DFT results

Crystal	Symmetry	System	Theory	Calculated VBM–CBM gap [eV]	measured
LiAuSi2	P-6m2	-	DFT-LDA	0.00	-
Zn2ZrTiO6	R3	-	PBE0+SOC	5.68	-
2H-WSe2	P63/mmc	+2.25% biaxial strain in the (0001) plane	vdW-DF-cx	0.77	unstrained WSe2 (P63/mmc): band gap = 1.2 eV (indirect)
ordered Ta0.75Nb0.25W	P4/mmm	-	optB88-vdW	0.00	-
Zr2S	P-3m1	-	HSE12s	0.00	-
KClF	I4/mmm	-	HSE06 hybrid DFT	4.32	-
Mg2TeSe	P4/mmm	-	HSE06 hybrid DFT	1.43	-
CsRbPb2Br6	Pmn21	-	DSH	4.60	-
NiZnAs	F-43m	-	HSEsol	0.00	-
ordered MgS0.5Se0.5	P-4m2	-	MN15	5.03	-
Sn2Pb3Si3	Cmm2	-	HSE06 hybrid DFT	0.00	-
FeZn2Cu	P4/mmm	-	HSE06 hybrid DFT	0.00	-
rock-salt MgS	Fm-3m	-	DFT (PBEsol)	2.73	-
NaCdAsO4	I-4	-	r2SCAN0	5.20	-
ordered Mg0.5Zn0.5O	P-4m2	-1% biaxial strain in the (001) plane	HSE06 hybrid DFT	3.43	Mg0.5Zn0.5O (alloy, P63mc): band gap = 4.5 eV (film)
YSc2GaN4	Pmm2	on the lattice of YIn2GaN4	DD-PBE0	3.58	-
AlGa3As2Sb2	C2	-	HSE06 hybrid DFT	1.26	-
indium(II) sulfide	R-3m	-3% biaxial strain in the (0001) plane, other dimensions held	optB88-vdW	1.12	unstrained InS (orthorhombic, Pnnm): band gap = 1.9 eV
Cu5Au	C2/m	on the lattice of Cu5In	rev-vdW-DF2	0.00	-
HfTiN2	R-3m	-	WC	0.00	-
ordered Sn0.25Si0.75	P-3m1	-	MS0	0.49	-
ordered In0.25Al0.75Sb	Pmm2	-1.6% uniaxial strain along [100]	HSE06 hybrid DFT	1.37	-
BaRuIrAs2	I-4m2	-	HSE06 hybrid DFT	0.00	-
vanadium monoboride	Cmcm	on the lattice of TiB	r2SCAN meta-GGA	0.00	unstrained VB (Cmcm): band gap = 0 eV (metallic, no gap)
SrLa2SnO6	R-3	-4.5% uniaxial strain along [11-20]	DD-RSH-CAM	6.73	-
OsHCl6	C2/m	at 2 GPa	r2SCAN0	2.75	-
Na2AgAuF8	Fmmm	-	HSE03	2.70	-
Sr3Sc2O6	I4/mmm	-	rVV10	2.48	-
chalcopyrite silver aluminum disulfide	-	-	DD-PBE0	3.39	band gap = 3.13 eV (single crystal, room-temperature gap)
Sc4BiSb3Te4	I4mm	on the lattice of Sc4BiSb3Se4	optB88-vdW	0.00	-
Zn2Hg2SeS3	P1	-	DFT (PBEsol)	0.72	-
Cs2NaLiSe2	P-4m2	-	HSE06 hybrid DFT	3.20	-